{"formula": "calcium nickel silicide CaNiSi3", "sg": "I4mm", "xc": "DFT (r2SCAN)", "magnetic moment per atom [μB/atom]": 0.0}
{"formula": "Li2BiAuSe3", "sg": "Cc", "xc": "r²SCAN+rVV10", "V/N [A^3/atom]": 23}
{"formula": "RbSbClF3", "sg": "I-42m", "xc": "hybrid DFT (HSE06)", "calculated direct gap E_g^dir [eV]": 4.75}
{"formula": "zirconium phosphite", "sg": "P-3m1", "xc": "DFT (r2SCAN)", "electronic contribution to the dielectric constant": 2.90, "minimum optical vibrational frequency [cm^-1]": -29, "highest optical phonon frequency for q → 0 including the nonanalytic term [cm^-1]": 2527, "largest principal refractive index": 1.74, "maximum principal-axis Born charge Z* for Zr [e]": 6.24}
{"formula": "CoSCl8", "sg": "P1", "xc": "DFT (r2SCAN)", "V/N [A^3/atom]": 26}
{"formula": "MgPtIn2 intermetallic", "sg": "Fm-3m", "xc": "r²SCAN, for the best-conducting or the mean polarisation", "energy of the first plasmon for the polarisation of highest conductivity or averaged over polarisations [eV]": 11.61}
{"formula": "Zr5SiBi3", "sg": "P63/mcm", "xc": "PBEsol, quasi-harmonic to first order", "orientationally averaged linear TEC α at T = 300 K (GGA-PBEsol) [10⁻⁶/K]": 10.3, "average linear thermal expansion coefficient from 300 to 1000 K calculated with PBEsol [10⁻⁶/K]": 10.8, "average Grüneisen parameter at 300 K (PBEsol)": 1.85, "PBEsol thermal pressure coefficient at 300 K [MPa/K]": 3.42}
{"formula": "yttrium copper selenide YCuSe2", "sg": "P3m1", "xc": "r²SCAN+rVV10", "density [g/cm3]": 5.66, "ΔE vs. competing phases [meV atom⁻¹]": 14, "E_coh [eV atom⁻¹]": 4.89, "measured": "YCuSe2 (trigonal, P-3): density 5.57 g/cm³ (X-ray)"}
{"formula": "cubic perovskite CsCaF3", "sg": "Pm-3m", "xc": "DFT (r2SCAN)", "electronic contribution to the dielectric constant": 2.27, "min. optical phonon freq. (Γ point) [cm^-1]": 95, "highest optical phonon frequency for q → 0 including the nonanalytic term [cm^-1]": 454}
{"formula": "SiAsCl", "sg": "Pnnm", "xc": "r²SCAN+rVV10", "V/N [A^3/atom]": 24}
{"formula": "Pt4Be3 intermetallic", "sg": "P4/mmm", "xc": "DFT (r2SCAN)", "formation energy from the elements [eV atom⁻¹]": -0.7}
{"formula": "magnesium lead oxide Mg3PbO", "sg": "Pm-3m", "xc": "DFT-PBEsol", "logarithmic average phonon frequency ω_log [meV]": 13.0, "electron–phonon coupling constant times mean square phonon energy [meV²]": 90}
{"formula": "FeAs2P2", "sg": "C2221", "xc": "DFT (r2SCAN)", "density [g/cm3]": 5.61, "ΔE vs. competing phases [meV atom⁻¹]": 150, "E_coh [eV atom⁻¹]": 3.54}
{"formula": "CsSbTe2", "sg": "R3m", "xc": "r²SCAN+rVV10", "V/N [A^3/atom]": 39}
{"formula": "RbLiO", "sg": "P4/nmm", "xc": "hybrid DFT (HSE06)", "calculated bandgap energy [eV]": 3.1}
{"formula": "CsAgPb3", "sg": "I4mm", "xc": "DFT (r2SCAN)", "magnetic moment per atom [μB/atom]": 0.0}
{"formula": "BaZnGaPb2", "sg": "I4mm", "xc": "DFT (r2SCAN)", "density [g/cm3]": 8.13, "ΔE vs. competing phases [meV atom⁻¹]": 30, "E_coh [eV atom⁻¹]": 2.81, "DOS at E_F [per eV per atom]": 0.27}
{"formula": "copper indium diselenide", "sg": "P3m1", "case": "spin-restricted", "xc": "DFT (r2SCAN)", "V/N [A^3/atom]": 22, "measured": "CuInSe2 (I-42d): volume 24.26 Å³/atom (diffraction)"}
{"formula": "Y2NiPb6 intermetallic", "sg": "Fm-3m", "xc": "a learned potential, on a structure that the potential relaxed and DFT didn't", "volume of the MLFF-optimized structure without DFT optimization [A^3/atom]": 26.38, "formation energy from a machine-learning potential on its own relaxed structure without DFT relaxation [eV atom⁻¹]": -0.155, "MLIP energy above competing phases (MLIP-relaxed structure, no DFT relaxation) [meV atom⁻¹]": 202}
{"formula": "Tl2In2Te3", "sg": "R-3m", "case": "element: Te", "xc": "r²SCAN, with a core hole", "mean Te 3d5/2 core-level binding energy from core-hole calculations [eV]": 573.05, "largest Te 3d5/2 core-level shift between any two sites [eV]": 1.42}
{"formula": "molybdenum diboride", "sg": "Pmmn", "xc": "DFT (r2SCAN)", "formation energy from the elements [eV atom⁻¹]": -0.3, "measured": "MoB2 (phase not stated): formation enthalpy -23 kcal/mol (298 K)"}
{"formula": "palladium mercury selenide Pd5HgSe", "sg": "P4/mmm", "xc": "DFT (r2SCAN)", "hyperbolic bandwidth [eV]": 0.00, "CIELAB chroma": 3, "CIELAB L*": 82, "a* value": 0.00, "color coordinate b*": 3, "minimum plasma frequency over polarization directions [eV]": 2.87}
{"formula": "Li3Ni2Cu3 intermetallic", "sg": "P-62m", "xc": "DFT (r2SCAN)", "magnetic moment per atom [μB/atom]": 0.0}
{"formula": "cesium copper oxide CsCuO", "sg": "Cmcm", "xc": "DFT (r2SCAN)", "V/N [A^3/atom]": 26, "measured": "volume 25.60 Å³/atom (diffraction)"}
{"formula": "ZnWO2Cl4", "sg": "I-4m2", "xc": "optB86b-vdW", "density [g/cm3]": 3.96}
{"formula": "yttrium copper silicide YCuSi", "sg": "I4_1md", "xc": "DFT (r2SCAN)", "formation energy from the elements [eV atom⁻¹]": -0.7}
{"formula": "TlBa2Ta3O10", "sg": "P4/mmm", "xc": "DFT (r2SCAN)", "magnetic moment per atom [μB/atom]": 0.0}
{"formula": "radium cadmium arsenide RaCd2As2", "sg": "I4/mmm", "xc": "r²SCAN+rVV10", "electron density-of-states effective mass [m_e]": 0.38, "lightest principal electron mass [m_e]": 0.21, "electron effective mass in the heaviest direction [m_e]": 1.03, "energy of the next band above the CBM at the same k-point, relative to the CBM [eV]": 0.61, "hole DOS mass [m_e]": 0.44, "lowest hole effective mass in any crystal direction [m_e]": 0.07}
{"formula": "samarium zinc germanide SmZn2Ge2", "sg": "I4/mmm", "xc": "DFT-PBEsol", "mean linear thermal expansion coefficient at 300 K (full QHA, PBEsol) [10⁻⁶/K]": 19.1, "PBEsol percentage of the other modes' thermal expansion cancelled at 300 K by phonons that stiffen on expansion [%]": 0.0}
{"formula": "lithium indium phosphide Li3InP2", "sg": "I-42d", "case": "start: r²SCAN", "xc": "GW (G₀W₀@r²SCAN)", "calculated bandgap energy [eV]": 2.4, "measured": "Li3InP2 (I41/acd): band gap 1.99 eV (powder, UV-Vis reflectance)"}
{"formula": "lanthanum magnesium iodide LaMg2I7", "sg": "C2/m", "xc": "a calculation of effective masses (r²SCAN on HSE06+D3's structure, without spin-orbit coupling)", "m_h* along the heaviest direction [m_e]": 2.85, "energy separation between the highest and second-highest valence bands at the VBM k-point [eV]": 0.21, "minimum CB to CB+1 separation ΔE_min around the CBM [eV]": 0.17, "smallest energy separation to the next band among states near the valence band maximum [eV]": 0.11, "energy separation between the CBM and the opposite-spin conduction band edge [eV]": 0.00, "energy separation between the VBM and the opposite-spin valence band edge [eV]": 0.00}
{"formula": "YCl3", "sg": "P63/mcm", "xc": "r²SCAN+rVV10", "formation energy from the elements [eV atom⁻¹]": -2.6, "measured": "YCl3 (C2/m): formation enthalpy -1000 kJ/mol (298 K, evaluated from experimental literature data)"}